Calculated properties

Within DFT (PBEsol), InSbTe₃ [Cm] (pressure: 1 GPa) is found to have a maximum first-shell bond length around indium of 2.852 Å and a volume change of -5.478 %.
ZnPbSSe [P3m1] was studied in DFT (PBE), where its calculated direct band gap equals 1.554 eV.
Au₃Co₃Ru₂ [P4mm] was studied in MS2, where its net spin moment equals 1.07 μB/atom.
NiPtFeMn [Cmmm] was studied in MACE-MPA-0 (machine-learned potential), where its Hill shear modulus equals 71.92 GPa, its Young's modulus (Voigt–Reuss–Hill average) equals 187.0 GPa, its Hill-averaged Poisson ratio equals 0.300, its longitudinal sound speed in the polycrystalline material equals 4.666 km/s, its transverse acoustic velocity vT in polycrystalline form equals 2.495 km/s and its θD^el equals 352.0 K.
Within PET-OMAD-S (machine-learned potential), GeSiO₄ [P2₁2₁2] (pressure: 4 GPa) is found to have an average volume per atom of 8.3 Å³ per atom.
La4ZrSi2O12 [R-3] (-1.6% biaxial strain in the (0001) plane) was studied in DFT (r2SCAN), where its strain energy Es equals 7.318 meV/atom and its mean in-plane normal stress in the tension-positive convention equals -6.035 GPa.
A sheet of VS2 was studied in DFT-LDA (remark: without LO-TO splitting), where its highest Γ-point phonon frequency equals 461 cm-1.
HfSiC2 [P63mc] was studied in DFT (PBE), where its conduction-band effective mass equals 0.31 m₀.
Measurements on unstrained WSe2 (P63/mmc) find a smallest direct gap of 1.69 eV (0 K, reflectance of the A exciton). Within B3PW91, 2H-tungsten diselenide (+0.8% [11̄00] uniaxial strain) is found to have a calculated direct band gap of 2.561 eV.
Within HSE06@PBE, Pb₂Sr₂O₃S [Fmm2] ((001) plane strained biaxially by +0.8%) is found to have a calculated direct band gap of 1.174 eV.
Within PET-OMat-S (machine-learned potential), scandium niobate [P4̄m2] (pressure: 6 GPa) is found to have an average volume per atom of 10.6 Å³ per atom.
antifluorite dimagnesium carbide was studied in DFT (r2SCAN), where its calculated direct band gap equals 1.982 eV.
Within DFT (PBEsol), ScGa3O6 [Cm] is found to have an average volume per atom of 11.2 Å³ per atom.
Hg₂STe [P3m1] (+2% (0001) biaxial strain, out-of-plane dimension fixed) was studied in DFT (r2SCAN), where its strain energy Es equals 7.426 meV/atom and its mean in-plane normal stress in the tension-positive convention equals 1.882 GPa.
Within SevenNet-0+D3(BJ) (machine-learned potential), lithium bismuthate [R3̄c] is found to have a Hill shear modulus of 51.61 GPa, a Young's modulus (Voigt–Reuss–Hill average) of 132.5 GPa, an elastic stiffness coefficient c11 of 183.9 GPa, an elastic stiffness coefficient c12 of 78.06 GPa, an elastic stiffness coefficient c13 of 70.13 GPa and an elastic stiffness coefficient c33 of 130.6 GPa.
Within PET-OMat-S+D3(BJ) (machine-learned potential), Cu₂LiNaSe₂ [Immm] ((001) plane strained biaxially by +1%) is found to have an average volume per atom of 23.8 Å³ per atom.